Within PBEsol+SOC, TaAl₃ (tantalum trialuminide) in Fm-3m, #225 is found to have a near-Fermi-level density of states (DOS, window half-width ≈ 0.2 eV) of 0.918 states/eV per atom and an average Fermi velocity of 3.434 10⁵ m/s.
FeAcO₆I in P312, #149 was studied in r²SCAN, where its mean atomic volume equals 14 Å³ per atom.
the Co-Pt-Cu compound CoPtCu₅ in R3m, #160 (biaxial ε_∥ = +2.4%, (0001) plane) was studied in SevenNet-l3i5 (machine-learned potential), where its energy relative to the unstrained structure equals 13.82 meV atom⁻¹ and its mean in-plane normal stress in the tension-positive convention equals 7.011 GPa.
In₄ZnP₄Se in R3m, #160 was studied in SevenNet-0 (machine-learned potential), where its elastic stiffness constant C44 equals 24.62 GPa, its isotropic Poisson ratio (VRH) equals 0.287, its v_L (polycrystal) equals 4.417 km/s, its S-wave velocity of the polycrystalline material equals 2.413 km/s and its θ_D from elastic constants equals 270.4 K.
the Mn-Co compound Mn₄Co₅ in I4/mmm, #139 (uniaxial [100] strain of +3.6%, laterally clamped) was studied in r²SCAN, where its average nearest-neighbor distance ⟨d_NN⟩ equals 2.456 Å, its min. Co–1NN distance equals 2.444 Å and its longest center-to-vertex distance in the Co coordination polyhedron equals 2.607 Å.
HgPbCdMgSe₄ in I-4, #82 (pressurized to 3 GPa) was studied in r²SCAN, where its mean atomic volume equals 29 Å³ per atom.
Within r²SCAN, Zr₂Ni₄GaSb (zirconium nickel gallium antimonide) in P-3m1, #164 (uniaxial [1-100] strain of +1%) is found to have a near-Fermi-level density of states (DOS, window half-width ≈ 0.2 eV) of 0.510 states/eV per atom, an energy relative to the unstrained structure of 0.916 meV atom⁻¹ and a uniaxial normal stress (compression negative) of 1.932 GPa.
Hf₆NO in R-3, #148 was studied in SevenNet-0 (machine-learned potential), where its mean atomic volume equals 18 Å³ per atom.
Experiment gives CaTiN2 (Pmmn) a volume of 13.41 Å³/atom (293 K, diffraction). Within LDA, CaTiN₂ (calcium titanium nitride) in I-42d, #122 is found to have a mean atomic volume of 14 Å³ per atom.
Within v2-sregTM, SnTa₄C₂Se in P-6m2, #187 is found to have a near-Fermi-level density of states (DOS, window half-width ≈ 0.2 eV) of 0.378 states/eV per atom.
SbPS₂Se₂ in P1, #1 was studied in GGA-PBEsol, where its lowest optical phonon frequency at Γ (imaginary shown as negative) equals 43.06 cm⁻¹.
Within PET-OMAD-S (machine-learned potential), Pb₃Zr₃C₄Ge₂ in Pmm2, #25 (remark: without LO-TO splitting) is found to have a highest-frequency Γ mode without LO–TO splitting of 600 cm⁻¹.
Zr3Co2NiSi3 in P3m1 was studied in BEEF-vdW, where its mean atomic volume equals 17 Å³ per atom.
Within vdW-DF-cx, Ni5Li2Sn in I4/mmm is found to have a calculated band-gap energy of 0.0 eV.
Within SevenNet-0 (machine-learned potential), InCuSbSe₄ in Imma, #74 is found to have a mean atomic volume of 26 Å³ per atom.
Within MACE-MPA-0 (machine-learned potential), Y₃As₂ (yttrium arsenide) in R-3m, #166 is found to have a B_0 of 58 GPa.
the Mg-Ti-Ag compound MgTiAg₄ in Cmmm, #65 was studied in SCAN+rVV10, where its near-Fermi-level density of states (DOS, window half-width ≈ 0.2 eV) equals 0.421 states/eV per atom.
When unstrained Li2O (antifluorite (C1), Fm-3m) is measured, the refractive index is 1.644 (at 589 nm). anticotunnite dilithium oxide (uniaxial [001] strain of -0.75%) was studied in HSE06+BSE, where its binding energy of the lowest Q = 0 exciton equals 0.960 eV, its E_X (lowest bright state) equals 6.650 eV and its real part of the complex refractive index at 589 nm with excitonic effects equals 1.806.
Within LDA, AlIn₃N₃As in Pm, #6 is found to have an enthalpy of formation of -0.4 eV per atom.
K₂ReF₆ (dipotassium hexafluororhenate) in P-3m1, #164 was studied in AM05 (remark: doubtful: it includes the strain energy of another functional's geometry), where its enthalpy of formation equals -2.5 eV per atom.
V₂MnBaK₂O₈ in P-3m1, #164 was studied in HSE, where its enthalpy of formation equals -2.6 eV per atom.
the Ba-Au-Zn-Ga compound BaAuZn₂Ga in I4mm, #107 was studied in GGA-PBEsol, where its elastic stiffness constant C33 equals 84.28 GPa, its elastic stiffness constant C44 equals 24.80 GPa, its isotropic Poisson ratio (VRH) equals 0.394, its v_L (polycrystal) equals 3.153 km/s, its S-wave velocity of the polycrystalline material equals 1.319 km/s and its θ_D from elastic constants equals 159.8 K.
When SrIn2O4 (Pnma) is measured, the volume is 13.10 Å³/atom (diffraction). Within GGA-PBEsol, SrIn2O4 in Ama2 is found to have a mean atomic volume of 17 Å³ per atom.
Within GGA-PBEsol, Al₄InPSb₄ in I-4, #82 is found to have a calculated smallest direct gap of 1.297 eV.
Within r²SCAN, Cd₂SnHg₃Te₆ (cadmium tin mercury telluride) in Cm, #8 is found to have a near-Fermi-level density of states (DOS, window half-width ≈ 0.4 eV) of 0.317 states/eV per atom.
Within r²SCAN, the Ni-In-Sn compound Ni₃In₄Sn in P4mm, #99 is found to have an enthalpy of formation of -0.1 eV per atom.
Within r²SCAN, the Ti-Nb-V-Pd compound TiNbV₂Pd₁₂ in I4/mmm, #139 (remark: doubtful: it includes the strain energy of another functional's geometry) is found to have an enthalpy of formation of -0.4 eV per atom.
Ag2BiAlSe4 in C2/m was studied in r²SCAN, where its average nearest-neighbor distance at the 6-coordinate Al site equals 2.648 Å.
Within MGGAC, the Ni-Ru-Co compound NiRu₃Co₂ in Amm2, #38 is found to have a net spin moment of 0.7 μB/atom.
ilmenite-type zinc metagermanate in R-3, #148 (biaxially strained by -2.25% in the (11-20) plane, cell otherwise fixed) was studied in HSE, where its photon energy at which the absorption coefficient reaches 10 μm⁻¹ equals 6.066 eV, its optical reflectivity at a wavelength of 589 nm equals 9.401 %, its refractive index n (λ = 589 nm) equals 1.884, its extinction coefficient k at 589 nm equals 0.000, its refractive index n (λ = 193 nm) equals 2.167 and its extinction coefficient k at 193 nm equals 0.199.
Within r²SCAN, GdRbSeS in P2/m, #10 is found to have a lowest optical phonon frequency at Γ (imaginary shown as negative) of 52.02 cm⁻¹.
Co₂Nb₂GeSi in Pmc2₁, #26 was studied in vdW-DF-C09, where its near-Fermi-level density of states (DOS, window half-width ≈ 0.4 eV) equals 0.585 states/eV per atom.